Task: estimate the PBE+D3(BJ) result for Mo4S5Se3 (P3m1) (+2.4% biaxial strain in the (0001) plane, other dimensions held).
Answer: computed energy gap 0.3 eV

Experimentally, Cu (fcc, Fm-3m) has a shear modulus of 48 GPa and a Young's modulus of 130 GPa.
Task: estimate the PBE result for hcp copper.
Answer: density of states within about 0.2 eV of the Fermi energy 0.332 states/eV per atom, average Fermi velocity 9.613 10⁵ m/s, G_Hill 49.56 GPa, Hill Young's modulus EH 132.8 GPa, C11 209.8 GPa and C12 118.1 GPa

Task: estimate the r2SCAN result for AlNbCo6 (P4/mmm).
Answer: magnetization M 0.7 Bohr magnetons per atom

Task: estimate the PBEsol result for Ag6AsPS6 (R3).
Answer: orientationally averaged effective hole mass (harmonic average) 0.515 mₑ

Task: estimate the LDA result for Sc6InN7 (Immm) (+6.75% [100]/[001] shear strain).
Answer: strain energy per atom 23.24 meV atom⁻¹ and shear stress 9.953 GPa

Experiment gives NbSi2 (P6222) a formation enthalpy of -134.2 kJ/mol, or -0.4636 eV/atom.
Q: What does MACE-MPA-0 (machine-learned potential) give for C54 niobium disilicide?
A: The E_f is -0.5 eV/atom.

As measured, ZrTiO4 (alloy, Pbcn) has a band gap of 3.65 eV (diffuse reflectance at room temperature).
Q: What does r2SCAN give for ZrTiO4 (Cmmm)?
A: The computed lowest direct bandgap is 2.543 eV.

Q: What does optB86b-vdW give for WHfTe4 (P3m1) (at 6 GPa)?
A: The mean atomic volume is 24 A^3/atom.

Task: estimate the PBEsol result for CaPbZr2O6 (Amm2) (at 16 GPa).
Answer: electron effective mass 0.76 mₑ

Experimentally, Si3N4 (Fd-3m) has a band gap of 5.05 eV.
Task: estimate the WC result for willemite-II Si3N4 (I-43d).
Answer: computed lowest direct bandgap 4.027 eV

Task: estimate the rev-vdW-DF2 result for Hf2Si2SeS (P4mm) (under uniaxial strain of +1.5% in the [001] direction).
Answer: strain energy per atom 1.094 meV atom⁻¹ and uniaxial stress (tension positive) 1.335 GPa

Q: What does PBEsol give for a freestanding sheet of boron antimonide (ε_biax = -1% in plane)?
A: The computed lowest direct bandgap is 0.276 eV.

Q: What does PBEsol give for OsRu3As8 (C2/m)?
A: The E_f is -0.4 eV/atom.

Task: estimate the PBE result for rhombohedral BaTiO3 (R3m) (-1.6% uniaxial strain along [0001]) (remark: doubtful).
Answer: orientationally averaged effective hole mass (harmonic average) 1.406 mₑ

Q: What does LDA give for BiVS4 (P2/m) (remark: doubtful: the average over energy may be far from the value at the Fermi level itself, and can even change the other way)?
A: The density of states within about 0.2 eV of the Fermi energy is 0.358 states/eV per atom.

Q: What does GFN1-xTB (tight binding) give for Ga3Al3AsP5 (P1) (at 1 GPa)?
A: The mean atomic volume is 22 A^3/atom.